DFT-PBE gives Pb2LaNbS2O4 (Pmm2) a mean electron effective mass of 0.43 m_e. PET-OMat-S (machine-learned potential) gives Ta5WNb2C6 (Pm) a shear modulus (Hill average) of 106.1 GPa, a Young's modulus (Hill average) of 281.1 GPa, a highest zone-centre vibration of the computed cell of 683.6 cm⁻¹, an energy of mixing from Ta3NbC3 and W3NbC3 in the R3m structure of 21.93 meV/atom, a Poisson's ratio (Hill average) of 0.325 and a longitudinal speed of sound in a polycrystal of 5.628 km/s. PBE+D3 gives the (11-20) surface of PbSb2O6-type CaSb2O6 (P-31m) (5.3 Å film) an electron affinity of 5.39 eV. DFT-PBEsol gives Ir3Ni2PtCu3 (P31m) a density of states within about 0.4 eV of the Fermi level of 1.184 states/eV per atom, a spin polarisation near the Fermi level of -12.52 % and a largest spin moment on one atom of 0.519 μB. DFT-PBE predicts that Zn substituting for Al (next to 8 Al, 1 Co and 4 Ti) in Ti2CoAl3 (P4mm) (16.7% Zn) has a density of states within about 0.4 eV of the Fermi level of 0.727 states/eV per atom, a spin polarisation near the Fermi level of -0.74 %, a net spin moment of the cell of 0.612 μB and a largest spin moment on one atom of 0.346 μB. DFT-PBEsol predicts that KLaC2O6 (Pmn21) has a volume of 13.6 Å³/atom. DFT (LDA) predicts that Na3BSeS2 (C2/c) has a formation energy of -0.95 eV/atom. DFT-PBEsol gives CoPt (Pmma) a lattice constant a of 4.261 Å, a lattice constant b of 2.674 Å, a lattice constant c of 4.563 Å, a density of 16.23 g/cm³, a mean distance to the nearest neighbour of 2.586 Å and a shortest distance between two atoms of 2.586 Å. In experiments on CoPt (P4/mmm), the density is 15.5 g/cm³ (permanent magnet grade). DFT-PBEsol predicts that a (010)-oriented surface of SnSi2Ge3 (Imm2) (6.1 Å film, hydrogen-capped) has an ionization energy of 4.27 eV. DFT-PBE predicts that a neutral Al vacancy (next to 4 Al, 4 Co, 4 Ni and 2 Ti) in TiCoNi2Al2 (Amm2) (24-atom cell, from the pure elements) (remark: doubtful: it includes the strain energy of another functional's geometry) has a formation energy of 2.63 eV. DFT-PBEsol gives a (11-20)-oriented surface of PtNiCuAl2 (P3m1) (8.1 Å film) a mean distance to the nearest neighbour of 2.429 Å, a distance between the film's outermost nuclei of 6.207 Å and a shortest distance between two atoms of 2.369 Å. DFT-PBE gives sulfur incorporated on the selenium sublattice (next to 3 Cd and 1 Hg) in CdHgSe2 (P3m1) (1 in 18) a lattice constant a of 4.401 Å, a lattice constant c of 7.191 Å, a mean distance from the doped site to its 4 nearest neighbours of 2.604 Å and a change in volume per atom of -0.740 %. optB88-vdW gives a sheet of C (R-3m) (3 layers) a work function of 4.67 eV. In the lab, C (graphene monolayer, P63/mmc) shows a work function of 4.4 eV (monolayer, UPS). DFT-PBEsol gives a (100)-oriented surface of TaNO (C2/m) (6.2 Å film) an ionization energy of 7.41 eV. PET-OMat-S (machine-learned potential) predicts that a neutral tellurium antisite on the rhenium site in ReSTe (I-4m2) (24-atom cell, from the pure elements) has a formation energy of 3.80 eV. MACE-MPA-0 (machine-learned potential) predicts that TaSbO5 (Cc) has a volume of 12.2 Å³/atom. revPBE predicts that In2Ga3As5 (Cm) has a calculated gap between filled and empty levels of 0.000 eV. DFT-PBE predicts that a (010)-oriented surface of VWGe2Si2 (Cmmm) (16.1 Å film) has a work function of 4.46 eV. DFT-PBEsol gives Ru3RhAl4 (Im-3m) a longitudinal speed of sound in a polycrystal of 6.760 km/s, a transverse speed of sound in a polycrystal of 3.756 km/s and an elastic Debye temperature of 527.6 K. DFT-PBEsol predicts that Cu2O (Pn-3m) has a volume of 12.6 Å³/atom. As measured, Cu2O (Pn-3m) has a volume of 12.96 Å³/atom (diffraction). DFT-PBEsol gives a (110)-oriented surface of rutile GeO2 (12.5 Å film) a surface energy of 1.06 J/m2. DFT-PBE predicts that boron incorporated on the silicon sublattice (site 2 of 4) in SiGe (P3m1) (1 in 16) has a lattice constant a of 3.913 Å, a lattice constant c of 12.86 Å, a mean distance from the doped site to its 4 nearest neighbours of 2.148 Å and a change in volume per atom of -2.595 %. DFT (LDA) predicts that a neutral vacant magnesium site (site 1 of 3) in MgSnO2 (Pm) (24-atom cell, from the pure elements) (remark: doubtful: it includes the strain energy of another functional's geometry) has a formation energy of 5.50 eV. DFT-PBE gives a (001)-oriented surface of GaHg (P213) (8.6 Å film) a work function of 4.21 eV.